Computed values

Cl4 Hg1 Ni1, atomically thin sheet by r2SCAN+rVV10 -> EA 5.1 eV
In3AlP2Sb2 (Amm2), on the lattice of Ga3AlP2Sb2 by PBEsol -> computed bandgap energy 0.4 eV
InGa3N4 (P3m1) by HSE06@PBE -> computed lowest direct bandgap 1.435 eV; vs experiment: In0.25Ga0.75N (alloy, wurtzite, P63mc): band gap 2.71 eV (film, spectroscopic ellipsometry)
S1 Se3 W2 (Pmn2₁), strained +3.6% in shear between [100] and [010] by GFN1-xTB (tight binding) -> computed bandgap energy 1.4 eV
Ge2 N4 Sn1 (Imma), (001) biaxial strain, ε = -2% by r2SCAN+rVV10 -> computed lowest direct bandgap 1.593 eV
In1 N3 Sc2 (P3̄m1), -2% axial strain in the [0001] direction by r2SCAN -> atomic volume 12 A^3/atom
Hf2Ge (I4/mcm), +3% biaxial strain in the (100) plane, other dimensions held by r2SCAN (remark: doubtful) -> strain energy 34.71 meV atom⁻¹
Ag2 Co1 Cu1 (Pmm2), under an applied pressure of 12 GPa by PBE -> density of states N(E) averaged over approximately E_F ± 0.2 eV 0.865 states/eV per atom, spin polarization P close to the Fermi level -64.27 %, largest atomic spin magnetic moment 1.534 μB
Co1 Ru1 (Cmmm) by LDA -> density of states N(E) averaged over approximately E_F ± 0.2 eV 1.710 states/eV per atom, average Fermi velocity 2.999 10⁵ m/s, spin polarization P close to the Fermi level -26.75 %, largest atomic spin magnetic moment 1.309 μB
Co2 Hf3 Zr1 (Fd3̄m) by PBE -> largest atomic spin magnetic moment 0.000 μB
wurtzite aluminum nitride, under an applied pressure of 12 GPa by r2SCAN+D4 -> electron effective mass m* 0.33 m₀
Al2 As3 In2 P1 (Pm) by r2SCAN -> reciprocal of the direction-averaged inverse hole effective mass 0.394 m₀
Ni3Sn2Bi2 (C2/m), -3% biaxial strain in the (010) plane by PBEsol -> computed bandgap energy 0.0 eV
WMoTe4 (P21/m), +4.5% shear strain between [100] and [010] by PBE+D3(BJ) -> mean NN distance 2.729 Å, d_min(W–first shell) 2.713 Å, longest center-to-vertex distance in the W coordination polyhedron 2.921 Å
B2 Ga1 N3 (Imm2) by rSCAN (remark: doubtful: it includes the strain energy of another functional's geometry) -> ΔE_f -0.9 eV per atom
β-Si3N4 (P63/m), +1.6% biaxial strain in the (11-20) plane, other dimensions held by PBEsol (remark: without LO-TO splitting) -> highest Γ-point phonon frequency 1002 cm⁻¹; vs experiment: unstrained Si3N4 (beta, P63/m): highest zone-centre phonon 1045 cm⁻¹ (ceramic, 300 K, micro-Raman)
Ag1 In1 Na2 O2 (I4mm) by PBE (remark: without LO-TO splitting) -> highest Γ-point phonon frequency 495 cm⁻¹
MnAs (manganese arsenide) (Fm3̄m) by LDA -> magnetic moment 1.6 Bohr magnetons per atom; vs experiment: MnAs (hexagonal NiAs-type, P63/mmc): saturation moment per atom 1.7 μB (single crystal, 0 K, magnetization)
CdI2-type tin(IV) selenide, under an applied pressure of 4 GPa by PBE+D3(BJ) (remark: without LO-TO splitting) -> highest Γ-point phonon frequency 243 cm⁻¹
LaLuO₃ (lanthanum lutetium oxide) (P3m1) by LDA -> C33 170.6 GPa, C44 80.65 GPa, VRH Poisson's ratio 0.388, polycrystalline longitudinal sound velocity 4.758 km s⁻¹, transverse sound velocity v_t of the polycrystalline aggregate 2.039 km s⁻¹, Debye characteristic temperature from elastic data 286.5 K
Co1 Ni1 Pt2 (Cm), [100] axis strained by -1.5%, remaining dimensions unchanged by PBE -> density of states N(E) averaged over approximately E_F ± 0.2 eV 1.160 states/eV per atom, average Fermi velocity 2.863 10⁵ m/s, spin polarization P close to the Fermi level -54.23 %, largest atomic spin magnetic moment 1.845 μB
Bi4 Li12 O11 S1 (Amm2) by MACE-MPA-0 (machine-learned potential) -> atomic volume 13 A^3/atom
Cr3 N4 Ta3 W2 (P4mm) by PBE -> density of states N(E) averaged over approximately E_F ± 0.4 eV 0.383 states/eV per atom
S1 Se1 W1, atomically thin sheet by PBE -> electron effective mass m* 0.34 m₀
Ge1 Si1 (F4̄3m), at the lattice parameters of SiSn by r2SCAN -> bulk modulus 20 GPa
Zn4Sn2SiGeO12 (R3), at 10 GPa by PBE -> atomic volume 10 A^3/atom
CoNi2Cu (P4mm) by PBE -> density of states N(E) averaged over approximately E_F ± 0.2 eV 1.100 states/eV per atom, average Fermi velocity 2.587 10⁵ m/s, spin polarization P close to the Fermi level -65.87 %, largest atomic spin magnetic moment 1.704 μB
LuGaAl2O6 (C2/m) by PBEsol -> mean distance between the lutetium site and the 4 closest atoms 2.191 Å
Cd1 Te3 Zn2 (P3m1), -1% axial strain in the [11̄00] direction by HSE06@PBE -> computed lowest direct bandgap 1.444 eV
Si2 Ti1 V1 (Pmm2), (010) in-plane biaxial strain of +2.4%, no out-of-plane cell relaxation by PBEsol -> density of states N(E) averaged over approximately E_F ± 0.4 eV 0.738 states/eV per atom
O6 Pb1 Sn1 Zr2 (Pmm2) by LDA -> computed bandgap energy 1.6 eV
YInN2 (P4/mmm) by PBEsol -> density of states N(E) averaged over approximately E_F ± 0.2 eV 0.077 states/eV per atom